DFT results

Formula	Space group	Case	Theory	Remark	Result	measured
In2AsN	P-4m2	-	DFT (PBE)	doubtful	mean density of states in a window of roughly ±0.4 eV centred on EF 0.151 states/eV per atom	-
monoclinic BaNCSCl	P21/m	-	DFT (r2SCAN)	-	cell length a 5.880 Å; unit cell dimension b 4.638 Å; lattice parameter c 8.717 Å; ρ 3.267 g/cm^3; ⟨dNN⟩ 2.002 Å; interaxial angle β in the conventional cell 99.17 degrees	a = 5.886, b = 4.658, c = 8.644 Å (single crystal, single-crystal X-ray diffraction, on the paper's own axes)
BaTeO4	I41/a	-	DFT (PBEsol)	doubtful	average nearest-neighbor distance around Te (CN = 4) 1.841 Å	-
CrTiHfN3	I4mm	-	PET-OMat-S (machine-learned potential)	-	atomic volume 10.2 Å³/atom	-
bcc molybdenum(110) slab	-	20.1 Å thick film	spline MEAM (force field)	-	surface energy σ 2.62 J m⁻²	Mo (Im-3m): mean surface energy 1.96 J/m² (solid at melting point)
orthorhombic TaReS2Te2	Imm2	neutral S vacancy (V_S) (next to 2 Re and 1 Ta), 24-atom supercell	DFT (r2SCAN)	-	mean density of states in a window of roughly ±0.4 eV centred on EF 0.504 states/eV per atom	-
orthorhombic TiW(100) slab	Cmmm	9.4 Å thick film	DFT (PBEsol)	-	⟨dNN⟩ 2.646 Å; slab thickness between the outermost nuclei 7.754 Å; shortest interatomic distance 2.580 Å	-
WMoSe4	Cm	-	hybrid DFT (HSE06)	-	calculated energy band gap 1.45 eV	Mo0.5W0.5Se2 (monolayer, P63/mmc): optical gap 1.57 eV (monolayer, 300 K, photoluminescence)
rhombohedral SnSiC2	R3m	-	PET-OMAD-S (machine-learned potential)	-	Hill-averaged shear modulus GH 107.3 GPa; VRH Young's modulus 264.1 GPa	-
monoclinic Hf2SSe2Te	Pm	two-dimensional crystal, 2-layer	r²SCAN+D3(BJ)	-	E_vac − E_VBM 5.21 eV	-
NbMoS4	Pmma	-	PBE+D3(BJ)	-	E_f -1.08 eV per atom	-
orthorhombic GaAl4Sb5(100) slab	Imm2	8.7 Å thick film	DFT (r2SCAN)	-	E_vac − E_CBM 4.12 eV	-
GeSi3	Pmma	(110) surface, 6.9 Å film, hydrogen-capped	HSE06@PBE	-	E_vac − E_VBM 5.79 eV	-
zirconium	-	film, in (10-11) orientation,, roughly 10 Å in thickness, outermost Zr sites occupied by Y	DFT (r2SCAN)	-	mean density of states in a window of roughly ±0.2 eV centred on EF 1.127 states/eV per atom	-
Ti2AsPCl2	Pm	sheet, 2 layers	DFT-LDA	doubtful	E_vac − E_CBM 4.77 eV	-
orthorhombic Ru2PAs	Pmn21	-	WC	-	mean density of states in a window of roughly ±0.2 eV centred on EF 0.588 states/eV per atom	-
orthorhombic HfTiB2(100) slab	Pmn21	7.8 Å thick film	DFT (PBEsol)	-	calculated energy band gap 0.00 eV	-
tetragonal Sr2HfSnO6	I4/m	-	DFT (PBE)	-	cell length a 5.771 Å; lattice parameter c 8.311 Å; ρ 6.822 g/cm^3; ⟨dNN⟩ 2.190 Å; shortest interatomic distance 2.077 Å	-
tetragonal InAlSb2	P-4m2	-	DFT (PBEsol)	-	cell length a 4.481 Å; lattice parameter c 6.338 Å; ρ 5.027 g/cm^3; ⟨dNN⟩ 2.716 Å; average nearest-neighbor distance around In (CN = 4) 2.804 Å	-
tetragonal Mo2CuNiAl8	P4/mmm	-	DFT (PBEsol)	-	atomic volume 17.1 Å³/atom	-
tetragonal tantalum arsenide	I41md	-	DFT (PBEsol)	-	cell length a 3.432 Å; lattice parameter c 11.61 Å; ρ 12.43 g/cm^3; ⟨dNN⟩ 2.598 Å; average nearest-neighbor distance around As (CN = 6) 2.604 Å	a = 3.437, c = 11.656 Å (body-centred tetragonal, earlier structural studies)
MoPt2-type VNi2(010) slab	-	8.8 Å thick film	DFT (PBEsol)	-	electron work function 4.61 eV	-
zinc-blende gallium(III) arsenide(110) slab	-	16.3 Å thick film	DFT-LDA	-	E_vac − E_CBM 4.54 eV	electron affinity 4.07 eV (single crystal, (110) face, photoelectric threshold minus gap)
rhombohedral antimony(III) telluride	-	two-dimensional crystal, 1-layer	r²SCAN+D4	-	cleavage energy Ecl 0.26 J m⁻²	-
tetragonal MgCuO2(001) slab	I41/amd	9.1 Å thick film	DFT-LDA	-	⟨dNN⟩ 2.001 Å; shortest interatomic distance 2.000 Å	-
monoclinic CuAu	C2/m	-	DFT (PBE)	-	mean density of states in a window of roughly ±0.2 eV centred on EF 0.306 states/eV per atom	-
alpha-PbO2-type SnO2	Pbcn	(001) surface, 10.5 Å film	DFT (PBE)	-	E_vac − E_VBM 7.27 eV	SnO2 (P42/mnm): ionisation energy 8.6 eV
wolframite-type scandium tantalate	P2/c	Zr-for-Sc substitution (Zr_Sc), 1 in every 4 substituted	DFT (r2SCAN)	-	cell length a 4.823 Å; unit cell dimension b 5.706 Å; lattice parameter c 5.139 Å; average distance from the dopant site to its 6 nearest neighbors 2.120 Å; per-atom volume change ΔV/V0 1.153 %	-
rhombohedral Hf3Zr2N5	R-3m	neutral N vacancy (V_N) (site 2 of 3), 30-atom supercell	DFT (PBE)	-	mean density of states in a window of roughly ±0.4 eV centred on EF 0.338 states/eV per atom	-
zinc-blende SiSn	-	-	PET-OMat-S (machine-learned potential)	-	longitudinal wave velocity of the polycrystalline aggregate 4.803 km s⁻¹; polycrystalline shear wave velocity 2.881 km s⁻¹; θD from elastic constants 312.5 K	-
orthorhombic NaSn2(100) slab	Fmmm	4.7 Å thick film	DFT (PBEsol)	-	electron work function 3.66 eV	-
rhombohedral ScZnAlO4	R3m	In-for-Zn substitution (In_Zn), (0001) biaxial strain ε∥ = -3% (ordered-cell indexing), 1 of 4 sublattice sites	DFT (PBEsol)	-	cell length a 3.118 Å; lattice parameter c 26.47 Å; average distance from the dopant site to its 4 nearest neighbors 2.105 Å; per-atom volume change ΔV/V0 2.344 %	-